crystal	space group	case	method	remark	result	lab value
Mo2Co3Si4	Imm2	(010) surface, 17.3 Å film	PBEsol	-	density of states within about 0.2 eV of the Fermi level 0.453 states/eV per atom	-
orthorhombic MnMg$_3$O$_4$	Cmmm, #65	Ni incorporated on the Mn sublattice, site fraction 1/8	HSE06	doubtful: it includes the strain energy of another functional's geometry	substitution energy 0.7 eV	-
trigonal Ga$_2$LaGe$_2$	P$\bar{3}$m1, #164	-	PBEsol	-	volume 22 Å³ per atom	-
trirutile-type Ta$_2$NiO$_6$	-	-	AM05+U	-	largest spin moment on one atom 1.793 μB	ordered moment = 1.93 μB (tri-rutile, for Ni, 2 K, neutron powder diffraction)
cubic IrRuMgGe	F$\bar{4}$3m, #216	-	M11-L	-	density of states within about 0.4 eV of the Fermi level 0.312 states/eV per atom	-
Ti2Mo6Al	C2/m	-	PBEsol	-	density of states within about 0.2 eV of the Fermi level 0.817 states/eV per atom	-
triclinic In$_2$Sr$_8$P	P$\bar{1}$, #2	neutral In self-interstitial, calculated in a cell of 33 atoms	TASK	-	density of states within about 0.4 eV of the Fermi level 0.631 states/eV per atom	-
HfTiCu	P4/nmm	(001) surface, 10.6 Å film	HSEsol	-	work function 4.0 eV	-